Cs2HfF6 (caesium hexafluorohafnate) (Fm-3m, No. 225) was studied in r2SCAN, where its volume equals 21.7 Å³/atom. As measured, Cs2HfF6 (P-3m1) has a volume of 19.65 Å³/atom (diffraction).
Within PBE, LiGaSi2O6 clinopyroxene (C2/c, No. 15) is found to have a net spin moment of 0.00 Bohr magnetons per atom.
alpha-manganese(IV) oxide was studied in r2SCAN, where its net spin moment equals 0.00 Bohr magnetons per atom.
Ra3Tm4O9 (R-3, No. 148) was studied in r2SCAN, where its theoretical density equals 9.29 g/cm^3.
Within r²SCAN+rVV10, Li2Mg(CO3)2 (C2/m, No. 12) is found to have an E_form of -2.10 eV atom⁻¹.
LaNbO3 (Pnma, No. 62) was studied in r2SCAN, where its volume equals 13.5 Å³/atom.
Tl2O3 (thallium sesquioxide) (R-3c, No. 167) (ISPIN = 1) was studied in PBE, where its E_form equals -0.61 eV atom⁻¹. Measurements on Tl2O3 (Ia-3) find a formation enthalpy of -390 kJ/mol, or -0.809 eV/atom (298 K, Kubaschewski thermochemical tables).
SrCuAlS3 (Cmcm, No. 63) was studied in r²SCAN+rVV10, where its volume equals 18.6 Å³/atom.
Pb2NiOsO6 (P21/c, No. 14) was studied in r2SCAN, where its E_form equals -1.18 eV atom⁻¹.
Within r2SCAN, Mn6CuBi6 (P-62m) is found to have an E_form of 0.02 eV atom⁻¹.
RbCrSe (P4/nmm, No. 129) was studied in HSE06, where its calculated band gap equals 0.30 eV.
Within r2SCAN, Co5Ni (P4/mmm) is found to have a net spin moment of 1.71 Bohr magnetons per atom.
Ta2V3B4 (P-6m2, No. 187) was studied in r2SCAN, where its G-modulus equals 218 GPa and its Young's modulus equals 519 GPa.
Ni(SH)2 (R-3) was studied in r2SCAN, where its net spin moment equals 0.00 Bohr magnetons per atom.
CsCaCl3 (caesium calcium chloride) (R-3m, No. 166) was studied in r²SCAN+rVV10, where its calculated minimum direct band gap equals 5.79 eV.
BiI3 (P63/mcm) was studied in HSE06, where its calculated band gap equals 3.27 eV. In experiments on BiI3 (R-3), the optical gap is 1.81 eV (298 K, absorption edge, 200 um thick, optical transmission).